Simulation summary

[Stillinger-Weber (force field)] Zn3S2Te in P63mc (remark: without LO-TO splitting): ω_max(Γ) = 445 cm⁻¹
[DFT-PBEsol] Sc3Hf2AlRh6 in Immm, (010) in-plane biaxial strain of -2.4% (remark: without LO-TO splitting): ω_max(Γ) = 282 cm⁻¹
[DFT-HSE06] MgLa2InN in P4/mmm (remark: without LO-TO splitting): ω_max(Γ) = 339 cm⁻¹
[DFT-r2SCAN] BaAg2TiF8 in P2/m, +1.5% (100) biaxial strain, out-of-plane dimension fixed (remark: without LO-TO splitting): ω_max(Γ) = 587 cm⁻¹
[DFT-r2SCAN] Mg2YSbO6 in R-3, on the lattice of Mg2BiSbO6 (remark: without LO-TO splitting): ω_max(Γ) = 660 cm⁻¹
[r2SCAN+D3(BJ)-ATM] CsClF6 in R-3, +1.6% (0001) biaxial strain, out-of-plane dimension fixed (remark: without LO-TO splitting): ω_max(Γ) = 579 cm⁻¹
[DFT-HSE06] wurtzite CdS in P63mc, -2.25% uniaxial strain along [1-100], other dimensions held (remark: without LO-TO splitting): ω_max(Γ) = 305 cm⁻¹ [experimental value: CdS (F-43m): highest zone-centre phonon 246 cm⁻¹ (film, 4.1 nm, 100 K, in situ resonant Raman)]
[DFT-r2SCAN] Y3Sc2InN6 in C2/m (remark: without LO-TO splitting): ω_max(Γ) = 599 cm⁻¹
[DFT-r2SCAN] ordered Ge0.125Si0.875 in R3 (remark: without LO-TO splitting): ω_max(Γ) = 448 cm⁻¹
[rev-vdW-DF2] A15 V3Si in Pm-3n (remark: without LO-TO splitting): ω_max(Γ) = 344 cm⁻¹
[DFT-PBEsol] ordered Cs1.5Rb0.5Se in P-4m2 (remark: without LO-TO splitting): ω_max(Γ) = 106 cm⁻¹
[DFT-PBEsol] Cd2Mg3SSe4 in R3m (remark: without LO-TO splitting): ω_max(Γ) = 361 cm⁻¹
[PET-OMAD-S (machine-learned potential)] WV3C4 in Amm2 (remark: without LO-TO splitting): ω_max(Γ) = 699 cm⁻¹
[PET-OMAD-S (machine-learned potential)] PtAu in R-3m (remark: without LO-TO splitting): ω_max(Γ) = 170 cm⁻¹
[DFT-r2SCAN] A15 V3As in Pm-3n (remark: without LO-TO splitting): ω_max(Γ) = 295 cm⁻¹
[rVV10] 2H-NbS2 in P63/mmc, +2.4% (0001) biaxial strain, out-of-plane dimension fixed (remark: without LO-TO splitting): ω_max(Γ) = 362 cm⁻¹ [experimental value: unstrained NbS2 (3-layer polytype, R3m): highest zone-centre phonon 450 cm⁻¹ (Raman spectroscopy)]
[DFT-r2SCAN] Ca3PBrI2 in Pm, at the lattice parameters of Cd3PBrI2 (remark: without LO-TO splitting): ω_max(Γ) = 345 cm⁻¹
[DFT-HSE06] Y2Cu2Te in P-6m2 (remark: without LO-TO splitting): ω_max(Γ) = 229 cm⁻¹
[DFT-PBEsol] PbSi4C3Ge2 in Cm (remark: without LO-TO splitting): ω_max(Γ) = 830 cm⁻¹
[DFT-r2SCAN] CsPbBr3 in R-3c, (0001) in-plane biaxial strain of -1.5% (remark: without LO-TO splitting): ω_max(Γ) = 162 cm⁻¹
[DFT-r2SCAN] VNbWC3 in I4mm, +1.5% strain applied along the [100] axis (remark: without LO-TO splitting): ω_max(Γ) = 755 cm⁻¹
[DFT-r2SCAN] In5GaAs2Sb4 in C2, +4.5% biaxial strain in the (001) plane (remark: without LO-TO splitting): ω_max(Γ) = 199 cm⁻¹
[DFT-r2SCAN] V4MoC4 in I4/m (remark: without LO-TO splitting): ω_max(Γ) = 735 cm⁻¹
[rVV10] Ti2SnS2Se4 in P3m1, at the lattice parameters of Hf2SnS2Se4 (remark: doubtful: differences from other cells or methods may come from unequal k-meshes, smearings or other settings; without LO-TO splitting): ω_max(Γ) = 301 cm⁻¹
[SevenNet-l3i5 (machine-learned potential)] Co4Ga3Ge in P4/mmm (remark: without LO-TO splitting): ω_max(Γ) = 234 cm⁻¹
[DFT-r2SCAN] CoPt8 in I4/mmm, (001) in-plane biaxial strain of +0.75% (remark: without LO-TO splitting): ω_max(Γ) = 184 cm⁻¹
[DFT-PBEsol] YNbO4 in P2/c (remark: without LO-TO splitting): ω_max(Γ) = 793 cm⁻¹ [experimental value: YNbO4 (M fergusonite (monoclinic), C2/c): highest zone-centre phonon 815 cm⁻¹ (powder, Raman-active modes only, Raman spectroscopy)]
[DFT-r2SCAN] MnBeGeSiAs4 in I-4 (remark: without LO-TO splitting): ω_max(Γ) = 480 cm⁻¹
[DFT-PBEsol] YPt3P in P4mm, (001) in-plane biaxial strain of -3% (remark: without LO-TO splitting): ω_max(Γ) = 457 cm⁻¹
[PET-OMAD-S (machine-learned potential)] Ag2CuVTe4 in P-42m (remark: without LO-TO splitting): ω_max(Γ) = 269 cm⁻¹
[DFT (LDA)] PbBrI in R-3m, (0001) in-plane biaxial strain of +1% (remark: without LO-TO splitting): ω_max(Γ) = 138 cm⁻¹
[PET-MAD-S 1.6 (machine-learned potential)] Ga2Al2AsSb3 in P3m1, (11-20) in-plane biaxial strain of +1% (remark: without LO-TO splitting): ω_max(Γ) = 325 cm⁻¹